Simulation summary

## Cu3Mg2CdP4 (space group P-42m)
PET-OMat-S (machine-learned potential) results
atomic volume: 18.4 Å³ per atom

## TiHfCN (space group R3m), +1% uniaxial strain along [11-20]
RPBE results
DOS within ~0.2 eV of EF: 0.311 states/eV per atom
mean Fermi speed: 6.374 10⁵ m/s

## tetragonal Ba1 O6 Sr1 Ti2 (space group P4/mmm), +1% uniaxial deformation along [001]
rigid-ion Morse (force field) results
total energy per atom referenced to zero strain: 0.545 meV atom⁻¹
uniaxial normal stress (compression negative): 1.415 GPa

## W4S3Se5 (space group Pm)
r2SCANh results
calculated Eg: 1.39 eV

## SnZnSSe (space group P3m1)
GGA-PBE results
calculated Eg: 0.66 eV

## rhombohedral Ag1 Ni1 (space group R-3m)
GGA-PBEsol results
elastic stiffness coefficient c33: 270.0 GPa
elastic stiffness coefficient c44: 51.18 GPa
max. atomic spin moment ms: 0.215 μ_B
Poisson's ratio (Hill): 0.334
polycrystalline longitudinal elastic wave velocity vl: 4.875 km s⁻¹
transverse acoustic velocity vT in polycrystalline form: 2.436 km s⁻¹

## trigonal Mo2 S9 W1 (space group P-3m1)
PET-MAD-S 1.6 (machine-learned potential) results
elastic stiffness coefficient c44: 60.79 GPa

## orthorhombic Ir1 Ni1 Ru1 Si6 (space group Imm2)
GGA-PBEsol results
ρ_calc: 6.703 g/cm³
mean nearest-neighbor separation: 2.364 Å
length of lattice vector a: 3.878 Å
lattice parameter b: 5.669 Å
lattice parameter c: 11.73 Å
average Ir-site bond length (8 nearest neighbors): 2.457 Å

## monoclinic Ge3 Hf1 O8 (space group C2/m)
mBJ results
directional harmonic mean hole mass ⟨1/mh*⟩⁻¹: 1.775 m_0

## orthorhombic As1 Ga1 Sn2 Y2 (space group Amm2)
PET-MAD-S 1.6 (machine-learned potential) results
remark: doubtful: it relaxed to a cell whose proportions differ from the given one's by over 8%
E_f: -0.70 eV/atom

## monoclinic ordered GeS0.25Se0.75 (space group Pm)
rev-vdW-DF2 results
atomic volume: 22.9 Å³ per atom

## LiCuBr2, sheet
DFT-LDA results
electron affinity: 3.20 eV

## monoclinic ordered W0.25Mo0.75O3 (space group Pm)
r2SCAN+rVV10 results
calculated direct band gap: 2.625 eV

## orthorhombic As1 Ba2 Co4 P3 (space group Amm2)
GGA-PBE results
max. atomic spin moment ms: 0.360 μ_B

## cadmium dolomite (MgCdC2O6), applied [1-100]–[0001] shear of +3.6%
WC results
remark: doubtful
directional harmonic mean hole mass ⟨1/mh*⟩⁻¹: 2.646 m_0

## orthorhombic Ga2 Pt2 Sr1 Ti1 (space group Imm2), under 2 GPa
GGA-PBEsol results
atomic volume: 18.8 Å³ per atom

## Ta4O5S5 (space group P-1)
SevenNet-0 (machine-learned potential) results
G_VRH: 14.56 GPa
Hill Young's modulus EH: 38.99 GPa
Poisson's ratio (Hill): 0.339
polycrystalline longitudinal elastic wave velocity vl: 3.505 km s⁻¹
transverse acoustic velocity vT in polycrystalline form: 1.729 km s⁻¹
Debye temperature (elastic): 201.8 K

## hexagonal Ga1 Pb1 Ti6 (space group P-6m2), under 2 GPa
PET-MAD-S 1.6 (machine-learned potential) results
atomic volume: 17.2 Å³ per atom

## orthorhombic Br2 Cu2 Se1 (space group Pmmm), under 2 GPa
DFT-LDA results
DOS within ~0.2 eV of EF: 0.684 states/eV per atom

## trigonal Ni1 Pd5 Te6 (space group P-3m1)
WC results
DOS within ~0.4 eV of EF: 0.579 states/eV per atom

## monoclinic Cd1 Cu2 O4 Sn1 (space group C2/m), (001) biaxial strain, ε∥ = +2%, ε⊥ = 0
PET-MAD-S 1.6 (machine-learned potential) results
total energy per atom referenced to zero strain: 11.27 meV atom⁻¹
average in-plane stress (tensile positive): 6.177 GPa

## rhombohedral Ag1 F2 Li1 (space group R-3m)
MACE-MPA-0 (machine-learned potential) results
atomic volume: 12.7 Å³ per atom

## Cd2InAs (space group P63/mmc), at 2 GPa
r²SCAN results
DOS within ~0.2 eV of EF: 0.317 states/eV per atom

## tetragonal Ga1 O6 Pb2 V1 (space group P4/mmm), under 8 GPa
GGA-PBE results
remark: doubtful: the k-mesh, or the interpolation on it, may be too coarse
DOS within ~0.2 eV of EF: 0.051 states/eV per atom

## Mg2HgSTe2 (space group P3m1)
PET-MAD-S 1.6 (machine-learned potential) results
elastic stiffness coefficient c44: 12.76 GPa
Poisson's ratio (Hill): 0.339
polycrystalline longitudinal elastic wave velocity vl: 3.562 km s⁻¹
transverse acoustic velocity vT in polycrystalline form: 1.759 km s⁻¹
Debye temperature (elastic): 188.1 K

## orthorhombic perovskite YScO3, biaxially strained by +1.5% in the (001) plane
GGA-PBE results
atomic volume: 12.7 Å³ per atom

## wurtzite CdTe (space group P63mc), -0.8% biaxial strain in the (0001) plane
WC results
calculated direct band gap: 0.745 eV
experiment: CdTe (P63mc): band gap 1.47 eV (film, UV-Vis absorption)

## trigonal As1 Ga1 In1 P1 (space group P3m1), -2% uniaxial deformation along [0001]
PET-OMat-S (machine-learned potential) results
remark: without LO-TO splitting
maximum zone-center phonon frequency (no LO-TO splitting): 333 cm-1

## tetragonal Cs2 I3 Rb1 (space group I4/mmm)
GGA-PBEsol results
atomic volume: 53.6 Å³ per atom

## Fe2Pt3Pd3 (space group P4mm)
GGA-PBEsol results
ρ_calc: 14.90 g/cm³
mean nearest-neighbor separation: 2.708 Å
length of lattice vector a: 3.842 Å
lattice parameter c: 7.671 Å
average Pd-site bond length (12 nearest neighbors): 2.713 Å

## GaAlSb2 (space group P3m1)
revPBE results
atomic volume: 30.7 Å³ per atom

## rhombohedral Ba1 Hf1 O6 Ti2 (space group R3)
PET-OMat-S (machine-learned potential) results
atomic volume: 12.8 Å³ per atom